Calculated properties

Calculations on α-lithium gallate with HSE06+D3 yield a cell volume per atom of 8 Å^3/atom. Measurements on LiGaO2 (Pna21) find a volume of 10.75 Å³/atom (diffraction).